Simulation summary

Experimentally, unstrained AgCNS (C2/c) has a highest zone-centre phonon of 2150 cm⁻¹ (powder, Raman).
Task: estimate the PBEsol result for AgCNS (No. 160) (+1.5% uniaxial strain along [1-100], other dimensions held) (remark: without LO-TO splitting).
Answer: highest-frequency Γ mode without LO–TO splitting 2161 cm-1

Task: estimate the rVV10 result for Pt3MoSe2Te6 (No. 156) (remark: without LO-TO splitting).
Answer: highest-frequency Γ mode without LO–TO splitting 247 cm-1